Calculated properties

Task: estimate the PET-OMat-S (machine-learned potential) result for RuSi$_2$ (#225).
Answer: average volume per atom 15.3 Å3/atom

Task: estimate the DFT (PBE) result for Mg$_6$ZnO$_7$ (#166).
Answer: average volume per atom 9.7 Å3/atom

Task: estimate the rev-vdW-DF2 result for WZrS$_3$Se (#156).
Answer: average volume per atom 20.8 Å3/atom

Q: What does DFT (PBE) give for CsCl-type SiCo (Pm-3m)?
A: The average volume per atom is 10.8 Å3/atom.

Task: estimate the rigid-ion Morse (force field) result for BaSrZr2O6 (Pmm2) (+1.5% biaxial strain in the (001) plane) (remark: doubtful).
Answer: average volume per atom 14.9 Å3/atom

Q: What does SevenNet-0 (machine-learned potential) give for SnTiO2S (P4/mmm)?
A: The average volume per atom is 15.0 Å3/atom.

Task: estimate the PET-OMat-S (machine-learned potential) result for La$_2$O$_2$Se (lanthanum oxyselenide) (#164) ((0001) plane strained biaxially by -2%).
Answer: average volume per atom 20.4 Å3/atom
Measurements on unstrained La2O2Se (P-3m1) find a volume of 20.44 Å³/atom (diffraction).

Q: What does DFT (PBE) give for karrooite (MgTi2O5) (Cmcm) (+2% biaxial strain in the (001) plane)?
A: The average volume per atom is 11.9 Å3/atom.
Measurements on unstrained MgTi2O5 (Cmcm) find a volume of 11.37 Å³/atom (diffraction).

Q: What does rVV10 give for ZnCdPb2O4 (I4mm)?
A: The average volume per atom is 18.1 Å3/atom.

Task: estimate the DFT (PBE) result for Er$_9$V$_4$B (#63).
Answer: average volume per atom 23.6 Å3/atom

Q: What does PBE+U give for Na$_3$Cr$_4$O$_8$ (#59)?
A: The average volume per atom is 11.5 Å3/atom.

Q: What does DFT (PBEsol) give for Mn$_2$ZnS$_3$ (#71) (under uniaxial strain of +1.5% in the [001] direction) (remark: not the ground state)?
A: The average volume per atom is 15.6 Å3/atom.

Task: estimate the DFT (PBE) result for SnSi$_5$C$_6$ (#156) (at 6 GPa).
Answer: average volume per atom 11.2 Å3/atom

Q: What does PBE+U give for Mn$_2$BiSb$_3$O$_8$ (#40)?
A: The average volume per atom is 17.4 Å3/atom.

Task: estimate the DFT (r2SCAN) result for PbTeO$_3$ (lead tellurite) (#11) (under uniaxial strain of +2% in the [010] direction).
Answer: average volume per atom 17.8 Å3/atom
Experimentally, unstrained PbTeO3 (C2/c) has a volume of 17.79 Å³/atom (diffraction).

Task: estimate the RPBE result for PbZrO3 (Amm2).
Answer: average volume per atom 15.4 Å3/atom
In experiments on PbZrO3 (Amm2), the volume is 14.36 Å³/atom (diffraction).